Calculated properties

- C16H16N2O5S (space group P21): r2SCAN+rVV10 energy above hull 250 meV/atom, cohesive energy 4.93 eV/atom, density 1.54 g/cm³
- monoclinic Ag2 Cl8 Na1 Pt1 (space group P2/m, No. 10): r2SCAN+rVV10 sizes of spin moments (with spin-orbit coupling, Ag) 0.17 μB
- orthorhombic Ag2 Ga2 Y5 (space group Cmce, No. 64): r2SCAN meta-GGA permittivity at 633 nm (ε1) -4.4, permittivity at 633 nm (ε2) 13
- rhombohedral Bi2Te3 (space group R-3m): r2SCAN+rVV10 shifted to the HSE06 gap refractive index at 589 nm (across c) 6.85, refractive index at 589 nm (along c) 7.41; vs observed: refractive index 9.2 (single crystal, at 11000 nm, 118 K, infrared), refractive index 9 (at 15000 nm)